Within rVV10, ordered W0.5Mo0.5O3 [No. 26] is found to have a volume of 12.9 Å³/atom. Within r²SCAN+D3(BJ), Bi3SbS2Te4 [No. 8] is found to have a volume of 31.3 Å³/atom. Within PBE, ordered Ga0.8Al0.2P [No. 44] is found to have a volume of 20.9 Å³/atom. NbWSe3S [No. 8] was studied in PBE+D3(BJ), where its volume equals 19.6 Å³/atom. Ga3PAs2 [No. 44] was studied in PET-OMat-S (machine-learned potential), where its volume equals 22.8 Å³/atom. Ga4P3N [No. 8] was studied in r2SCAN, where its volume equals 18.0 Å³/atom. Within PBE, ZrNiSi2 [No. 31] is found to have a volume of 14.5 Å³/atom. Within PBEsol, rutile-type ZrO2 is found to have a volume of 12.7 Å³/atom. Measurements on ZrO2 (P21/c) find a volume of 11.73 Å³/atom (298 K, diffraction). Al2B3P5 [No. 8] was studied in PET-MAD-S 1.6 (machine-learned potential), where its volume equals 14.7 Å³/atom. Within LDA, ordered Sn0.3125Ge0.6875 [No. 6] is found to have a volume of 25.2 Å³/atom. Within PBEsol, ordered Hf0.5Ti0.5Si2 [No. 38] is found to have a volume of 14.9 Å³/atom. CdHg5S6 [Pm] was studied in SevenNet-0+D3(BJ) (machine-learned potential), where its volume equals 25.9 Å³/atom. Co3NiPtCu3Al8 [No. 25] was studied in MACE-MPA-0 (machine-learned potential), where its volume equals 12.5 Å³/atom. ordered Hf0.5Ti0.5O2 [No. 26] was studied in SevenNet-0 (machine-learned potential) (remark: doubtful), where its volume equals 19.0 Å³/atom. Within Stillinger-Weber (force field), CdZnSe2 [R3m] is found to have a volume of 25.1 Å³/atom. Within PBEsol, CuAg3O2 [No. 166] is found to have a volume of 16.1 Å³/atom. Within CHGNet 0.3.0 (machine-learned potential), HfWO4 [No. 65] is found to have a volume of 12.7 Å³/atom. InGaSSe [No. 6] was studied in MACE-MPA-0+D3(BJ) (machine-learned potential), where its volume equals 26.0 Å³/atom. C7Si [No. 156] was studied in PET-OMAD-S (machine-learned potential), where its volume equals 6.7 Å³/atom. AlScO3 [No. 12] was studied in PBE, where its volume equals 11.5 Å³/atom. As measured, AlScO3 (Pnma) has a volume of 9.30 Å³/atom (283 K, diffraction). Within MACE-MPA-0 (machine-learned potential), alpha-Al is found to have a volume of 16.5 Å³/atom. In experiments on it, the volume is 16.41 Å³/atom (diffraction). Within MACE-MPA-0 (machine-learned potential), Sn2SiGeO8 [Immm] is found to have a volume of 10.7 Å³/atom. ordered Ta0.5Nb0.5S2 [No. 10] was studied in rVV10, where its volume equals 20.0 Å³/atom. Within PET-OMat-S (machine-learned potential), K4ZnP2 [R-3m] is found to have a volume of 35.0 Å³/atom. Experiment gives K4ZnP2 (R-3m) a volume of 34.53 Å³/atom (diffraction).